DFT results

Within PBE, hexagonal intermetallic Lu2FeIn3 [P63/mmc, no. 194] is found to have a net magnetic moment μ of 0.00 μB per atom. monoclinic mercury zinc sulfide HgZnS2 [Cm, no. 8] was studied in PET-OMAD-S (machine-learned potential) (remark: without LO-TO splitting), where its ω_max(Γ) equals 326 cm-1. Within PBE+D3(BJ), 1T-HfSe2 [P-3m1] is found to have a calculated E_gap of 0.27 eV. As measured, it has a band gap of 1.13 eV (1T octahedral layered). cubic cesium yttrium silver chloride Cs2YAgCl6 [Fm-3m, no. 225] (biaxial ε∥ = +1%, (001) plane) was studied in PBEsol, where its mean atomic volume equals 29.8 Å³/atom. trigonal AlAs5BiGa5 [P3m1, no. 156] was studied in PBE, where its mean atomic volume equals 25.4 Å³/atom. Within r²SCAN, Ca3P4 [Fdd2] is found to have a mean atomic volume of 22.4 Å³/atom. γ-CuTi (biaxial ε∥ = +1.5%, (110) plane) was studied in LAK, where its density of states N(E) averaged over approximately EF ± 0.2 eV equals 0.549 states/eV per atom and its mean Fermi velocity ⟨vF⟩ equals 3.919 10⁵ m/s. orthorhombic intermetallic TaRuCuCo [Pmmm, no. 47] (under 7.5 GPa pressure) was studied in r²SCAN, where its density of states N(E) averaged over approximately EF ± 0.2 eV equals 0.409 states/eV per atom, its mean Fermi velocity ⟨vF⟩ equals 4.016 10⁵ m/s, its spin polarisation near the Fermi level equals -55.33 % and its maximum local spin moment equals 1.081 Bohr magnetons. Within MACE-MPA-0 (machine-learned potential), rhombohedral AlAsGaSb [R3m, no. 160] is found to have an arithmetic mean of the Voigt and Reuss shear moduli of 27.97 GPa, a modulus of elasticity (Hill average) of 72.02 GPa, an elastic modulus C11 of 101.1 GPa, an elastic modulus C12 of 38.53 GPa, an elastic modulus C13 of 30.02 GPa and an elastic modulus C33 of 109.2 GPa. trigonal mercury beryllium sulfide HgBe3S4 [P3m1, no. 156] was studied in PBE (remark: without LO-TO splitting), where its ω_max(Γ) equals 625 cm-1. NiAs-type BaO [P63/mmc] was studied in AM05, where its CBM effective mass equals 0.51 m0. Measurements on BaO (phase not stated) find an electron mass of 0.86 m_e (500 to 700 K, polaron, Hall mobility). monoclinic Br3Hf2I3 [Pm, no. 6] was studied in PBE+D3(BJ), where its crystal density equals 6.094 g cm⁻³, its mean nearest-neighbour (NN) spacing equals 2.749 Å, its a equals 6.828 Å, its b-axis lattice constant equals 6.226 Å, its unit-cell parameter c equals 7.086 Å and its ∠(a, c) of the conventional cell equals 117.9 °. Within optB88-vdW, hexagonal titanium molybdenum selenide TiMoSe4 [P-6m2, no. 187] (under 6 GPa pressure) is found to have a mean atomic volume of 19.8 Å³/atom. Within r²SCAN, fluorite-type CoSi2 [Fm-3m] (-1.5% biaxial strain in the (111) plane) is found to have a lowest optical-branch frequency at the BZ center (negative for an imaginary mode) of 343.3 cm-1. Within rev-vdW-DF2, hexagonal BN (uniaxial [1-100] strain of -2.4%, laterally clamped) is found to have a mean nearest-neighbour (NN) spacing of 1.423 Å, a minimum distance from B to its nearest neighbors of 1.423 Å and a distance from boron to the furthest atom in its first coordination sphere of 1.436 Å. Within PBEsol, tetragonal tantalum arsenide TaAs [I41md, no. 109] is found to have an elastic modulus C44 of 90.25 GPa. Within PBE, RuIrCo2 [C2/m] (-0.8% uniaxial strain along [010]) is found to have an a of 8.509 Å, a b-axis lattice constant of 2.617 Å, a unit-cell parameter c of 4.588 Å, a crystal density of 13.58 g cm⁻³, a mean nearest-neighbour (NN) spacing of 2.581 Å and a minimum distance from Co to its nearest neighbors of 2.577 Å. trigonal Se2Sn3Te [P-3m1, no. 164] (biaxial ε∥ = +1.5%, (0001) plane) was studied in SevenNet-0 (machine-learned potential), where its mean atomic volume equals 29.7 Å³/atom. An isolated sheet of SSe3W2 was studied in r²SCAN, where its calculated minimum vertical band gap equals 1.696 eV. Within MACE-MPA-0 (machine-learned potential), TaVN2 [Imm2] is found to have a formation energy of -0.98 eV atom⁻¹. Within PBE, monoclinic cadmium mercury zinc selenide Cd2HgZnSe4 [Cm, no. 8] (biaxial ε∥ = -2%, (001) plane) is found to have a distance from mercury to the furthest atom in its first coordination sphere of 2.718 Å and an out-of-plane strain normal to (001) of 2.265 %. Within PBE, monoclinic copper gallium aluminum oxide Cu3Ga2AlO6 [C2/m, no. 12] is found to have a crystal density of 5.680 g cm⁻³, a mean nearest-neighbour (NN) spacing of 1.905 Å, an a of 5.154 Å, a b-axis lattice constant of 8.929 Å, a unit-cell parameter c of 6.008 Å and a ∠(a, c) of the conventional cell of 106.6 °. tetragonal hafnium zirconium oxide HfZr2O6 [I4/mmm, no. 139] was studied in PBE (remark: doubtful: it includes the strain energy of another functional's geometry), where its formation energy equals -3.42 eV atom⁻¹. Within rev-vdW-DF2, monoclinic magnesium zinc oxide Mg5ZnO6 [P2/m, no. 10] (+1.5% shear deformation between [001] and [100]) is found to have a calculated minimum vertical band gap of 3.582 eV.